crystal; space group; experiment; method; atomic volume [Å³/atom]
Zr₂Pd₂GaBi; P-4m2; -; r²SCAN; 21.0
CsRbPt; P6₃/mmc; -; r2SCAN+rVV10; 34.1
Cs₂LiPS₄; Fddd; -; r²SCAN; 31.1
AgSbPoI₂; R3m; -; HSE06+D3; 32.5
Pd₂ZnAl; Fm-3m; -; r²SCAN; 14.0
zinc-blende ZnSe; -; volume 22.76 Å³/atom (diffraction); r²SCAN; 22.8
KCd₂As₂; I4/mmm; -; r²SCAN; 25.6
Na3PO4; Cc; -; r²SCAN; 12.6
NdOsRhB₂; Fdd2; -; r²SCAN; 14.9
LiThSi; P-62m; -; r²SCAN; 21.7
PbSbTe₂; P4/mmm; -; r²SCAN; 33.1
Na₂PoTe; Cmcm; -; r2SCAN+rVV10; 33.3
Li6CuSi2; P3m1; -; r²SCAN; 13.6
TlPb₆S₇; P-1; -; r²SCAN; 26.6
Zr₃Mo₂Ga₃B; P6₃/mcm; -; r²SCAN; 16.3
MgRuSi; I4mm; -; r²SCAN; 14.6
Nb₃Si₂; P4/mbm; -; r2SCAN+rVV10; 15.8
K3GeClF6; P63mc; -; r²SCAN; 17.4
LiPdCu₂; P4/mmm; -; r²SCAN; 12.4
LiMgPd₂Sb₂; P-4m2; -; GGA-PBE; 20.7
PoSe₂; P-3m1; -; r2SCAN+rVV10; 29.2
Na3Br; P4/nmm; -; r2SCAN+rVV10; 33.0
Al2(CN2)Br4; C2/m; -; r2SCAN+D4; 26.8
InSiTe₃; P-31m; -; rev-vdW-DF2; 31.2